- Rb2CdGeSe4 (I-4), I-4 ordering, 33% unlike pairs: hybrid DFT (HSE06) relative energy taking the I-4 atomic ordering with 100% unlike-species pairs as zero 100.9 meV atom⁻¹
- Zn2Sc3AlO8 (R-3m): DFT (r2SCAN) E_form -3.11 eV per atom
- C14H8Fe2N6O4S4 (P-1), at 4 GPa: PBEsol+DMFT maximum long-time d-shell magnetic moment in the paramagnetic phase 1.228 μB, largest instantaneous d-electron local moment 2.019 μB
- C10H16N2O8Pd (P1), at a pressure of 1.5 GPa: r²SCANh theoretical min. direct gap 3.843 eV
- Rh6CoNiAl8 (I4/mmm), (001) plane strained biaxially by +1.5%: hybrid DFT (HSE06) theoretical band gap E_g 0.00 eV
- GaAlSb2 (Pmm2): DFT (r2SCAN) cell volume per atom 29.2 Å^3/atom
- YIrGe2 (Cmcm), at 3 GPa: DFT (r2SCAN) d_max from Y to its first coordination shell 3.650 Å, volumetric strain -2.326 %
- K2CAs2 (I4/mmm): DFT (PBEsol) cell volume per atom 37.7 Å^3/atom
- NaLiZnTe2 (P3m1): DFT (PBEsol) E_form -0.73 eV per atom
- Ta3B4 (Immm): BEEF-vdW average DOS within approximately ±0.2 eV of the Fermi level 0.271 states/eV per atom
- cadmium indium sulfide (R-3m): r²SCAN+D3(BJ) theoretical band gap E_g 0.97 eV; vs measured: CdIn2S4 (Fd-3m): band gap 2.2 eV (single crystal, 0 K, electrical measurements)
- ScInAl2N4 (Cmmm): DFT (r2SCAN) (remark: doubtful) harmonic mean of the directional hole effective masses 0.517 m₀
- tungsten dioxide (R3m): vdW-DF-cx elastic constant C33 52.24 GPa, elastic constant C44 15.69 GPa, VRH Poisson's ratio 0.249
- MnRu5Ga4 (P4/mmm): DFT (r2SCAN) speed of sound (shear waves, polycrystal) 3.276 km s⁻¹, Debye temperature from elastic constants 457.2 K
- MnRh2In (P4/mmm), (001) plane strained biaxially by -1%: optB86b-vdW magnetic moment 1.08 μB/atom
- Na3SbSe4 (I-43m), on the lattice of Na3SbS4: PBEsol+D3(BJ) theoretical band gap E_g 0.61 eV
- ilmenite-type magnesium metagermanate: rigid-ion Morse (force field) (remark: doubtful: it includes the strain energy of another functional's geometry) total energy with respect to the P4mm structure -294.4 meV atom⁻¹
- CrAl (Fd-3m), (110) plane strained biaxially by -1.5%: HISS magnetic moment 0.00 μB/atom
- MgNiPt3S5O3 (Cm): PET-OMat-S (machine-learned potential) cell volume per atom 17.4 Å^3/atom
- HfTi2Zn3 (P4/mmm): hybrid DFT (HSE06) theoretical band gap E_g 0.00 eV
- TiW3S6Se2 (R-3m): DFT (r2SCAN) average DOS within approximately ±0.4 eV of the Fermi level 0.530 states/eV per atom
- V2Ti4C3N3 (P3m1): r²SCAN+rVV10 cell volume per atom 9.7 Å^3/atom
- VSeS (Pm), spins ferromagnetic: r²SCAN+D3(BJ) magnetic moment 0.31 μB/atom
- Ge3O4 (Pbam): DFT (PBEsol) theoretical band gap E_g 1.55 eV
- Ga3B3As4Sb2 (P3m1), (0001) plane strained biaxially by -1.2%: DFT (PBEsol) cell volume per atom 19.4 Å^3/atom
- PtPd2Al (Fmmm): EAM (force field) (remark: doubtful) G_VRH 54.36 GPa, isotropic Young's modulus in the Voigt–Reuss–Hill (VRH) scheme 149.6 GPa, VRH Poisson's ratio 0.376, polycrystalline longitudinal elastic wave velocity v_l 4.755 km s⁻¹, speed of sound (shear waves, polycrystal) 2.118 km s⁻¹, Debye temperature from elastic constants 289.1 K
- Na2TcF6 (P-3m1): WC cell volume per atom 12.6 Å^3/atom
- CaMgMo2N6 (P1), +2% (010) biaxial strain, out-of-plane dimension fixed: SCAN harmonic mean of the directional hole effective masses 1.139 m₀
- Sn2CoN2 (I4/mmm): MACE-MPA-0 (machine-learned potential) (remark: doubtful: it relaxed to a cell whose proportions differ from the given one's by over 8%) cell volume per atom 13.3 Å^3/atom
- WMoRuCo5 (C2): PET-OMat-S (machine-learned potential) cell volume per atom 12.0 Å^3/atom
- CHI3 (P63), at a pressure of 8 GPa: B3PW91 theoretical min. direct gap 2.892 eV
- InGa5B2P8 (R3m), uniaxially strained by -0.8% along [0001]: PET-OMAD-S (machine-learned potential) strain energy per atom 0.610 meV atom⁻¹, σ_uniaxial (tensile > 0) -1.389 GPa